DFT results

NbNO in I41md / DFT-PBEsol / average volume per atom: 13.0 Å^3/atom; vs experiment: NbNO (P21/c): volume = 10.65 Å³/atom (diffraction)
monoclinic Ge₂Sb₂SeTe₄ in Cm, (010) facet, 8.9 Å thick film / DFT-r2SCAN / E_vac − E_CBM: 4.59 eV
orthorhombic ordered Sc₃Te₀.₅Se₀.₅ in Amm2 / DFT-PBEsol / longitudinal sound speed in the polycrystalline material: 5.294 km s⁻¹ / isotropic aggregate VS: 3.010 km s⁻¹ / Debye characteristic temperature from elastic data: 357.4 K
TaMo2CrN2 in P4mm / DFT-PBEsol / near-Fermi-level density of states (DOS, window half-width ≈ 0.4 eV): 0.479 states/eV per atom / spin polarisation near the Fermi level: 21.86 % / maximum site-projected spin moment: 1.799 μB
orthorhombic BaNiO₅Yb₂ in Immm, (100) facet, 5.5 Å thick film / optPBE-vdW (remark: doubtful: the cells may be in different spin or electronic states, so their differences needn't come from the stated change; 4f levels left out) / VBM depth below vacuum: 3.46 eV
monoclinic BiGe₂Sb₃Te₈ in Pm / r2SCAN+rVV10 / calculated density: 6.543 g cm⁻³ / mean nearest-neighbour (NN) spacing: 2.966 Å / lattice parameter a: 7.423 Å / cell parameter along the b axis: 4.279 Å / lattice parameter c: 14.12 Å / conventional-cell β: 99.98 degrees
hexagonal ClHNiO in P6₃mc, (11-20) facet, 8.3 Å thick film / SOGGA / maximum site-projected spin moment: 1.543 μB
tetragonal HfN₅VZr₃ in I4mm / DFT-HSE06 (remark: not the ground state) / maximum site-projected spin moment: 2.116 μB
tetragonal SnTe₃ in P4/mmm, (110) facet, 9.4 Å thick film / DFT-r2SCAN / mean nearest-neighbour (NN) spacing: 3.052 Å / slab thickness between the outermost nuclei: 6.218 Å / smallest interatomic separation: 3.007 Å
Li2RuBr6 in R-3 / rev-vdW-DF2 / reflectance at 589 nm: 19.66 % / index of refraction at 589 nm: 2.484 / extinction coefficient at 589 nm: 0.478 / index of refraction at 193 nm: 2.007 / extinction coefficient at 193 nm: 0.209
Ti2PBi in P63/mmc / DFT (LDA) / near-Fermi-level density of states (DOS, window half-width ≈ 0.4 eV): 0.567 states/eV per atom
Ti3GaC in P4/mbm, (100) surface, 11.6 Å film / DFT-PBEsol / near-Fermi-level density of states (DOS, window half-width ≈ 0.2 eV): 0.850 states/eV per atom
tetragonal Co₂Fe₅Rh in I4/mmm / DFT (LDA) / average volume per atom: 11.2 Å^3/atom
tetragonal ScW in P4/nmm, (110) facet, 9.1 Å thick film / DFT-r2SCAN / E_surf: 1.84 J/m2
tetragonal AsGe₃La₂Pd₄ in P4mm, neutral Ge vacancy (site 3 of 3), 30-atom host supercell / DFT-PBEsol / near-Fermi-level density of states (DOS, window half-width ≈ 0.4 eV): 0.611 states/eV per atom
tetragonal Fe₂Ni₃Pt₃ in I4₁22, neutral Fe antisite on the Pt site (next to 4 Fe, 4 Ni and 4 Pt), 32-atom host supercell / DFT-r2SCAN / near-Fermi-level density of states (DOS, window half-width ≈ 0.4 eV): 0.625 states/eV per atom / spin polarisation near the Fermi level: -57.42 % / total spin moment ms of the cell: 43.56 μB / maximum site-projected spin moment: 3.417 μB
orthorhombic Au₂Cs₂S₄Sn in Fddd, neutral interstitial H atom, 36-atom host supercell / DFT (LDA) / total spin moment ms of the cell: 0.992 μB / maximum site-projected spin moment: 0.160 μB
orthorhombic CdS₃Sn₂ in Imm2, sheet, 1-layer slab / DFT (LDA) / computed minimum vertical band gap: 1.164 eV
MgSc5N6 in C2/m / DFT-PBEsol / average volume per atom: 11.1 Å^3/atom
tetragonal Br₅Cs₂Ni in I4mm, (100) facet, 15.0 Å thick film / DFT-r2SCAN / E_surf: 0.13 J/m2
rhombohedral AgBa₂Cu in R3m, neutral Cu vacancy, 28-atom host supercell / DFT-r2SCAN / near-Fermi-level density of states (DOS, window half-width ≈ 0.4 eV): 0.778 states/eV per atom
ZrTi2Nb6 in C2/m / PET-MAD-S 1.6 (machine-learned potential) / average volume per atom: 18.4 Å^3/atom
tetragonal CaGaGeRh₂ in I4mm, (100) facet, 4.2 Å thick film / DFT-r2SCAN / E_vac − EF: 4.12 eV
orthorhombic AsCaMg₂P in Cmmm / MACE-MPA-0 (machine-learned potential) / formation energy: -0.73 eV per atom
monoclinic ordered Mg₀.₇₅Zn₀.₂₅O in C2/m, neutral Zn self-interstitial, 32-atom cell, μi = μi(pure element) / SevenNet-0 (machine-learned potential) / ΔEf: 4.34 eV
monoclinic SSe₂Te₅W₄ in Cm / DFT-HSE06 / computed band gap Eg: 1.10 eV
cubic LiPbRhZr in F-43m, (110) facet, 9.2 Å thick film / PET-OMat-S (machine-learned potential) / E_surf: 1.25 J/m2
tetragonal Pd₈SeZn₂ in P4/mmm, Se-site P, 1 of 4 replaced / PET-OMat-S (machine-learned potential) / substitution energy E_sub: -1.16 eV
SrHOI in C2/m / DFT-PBEsol / relative permittivity εr (electronic contribution, averaged over directions): 3.453 / n∞ (orientational average): 1.858
monoclinic IrMo₃Pt₂ in P2/m, (001) facet, 13.3 Å thick film / DFT-HSE06 / near-Fermi-level density of states (DOS, window half-width ≈ 0.2 eV): 0.488 states/eV per atom
V8Ni in I4/mmm, (100) surface, 17.4 Å film / DFT-PBEsol (remark: doubtful: the cells may be in different spin or electronic states, so their differences needn't come from the stated change) / near-Fermi-level density of states (DOS, window half-width ≈ 0.2 eV): 1.278 states/eV per atom
MoAl4 in Cm, Bi substituting for Al (site 4 of 7), 1 in 24 / MACE-MPA-0 (machine-learned potential) / substitution energy E_sub: 1.64 eV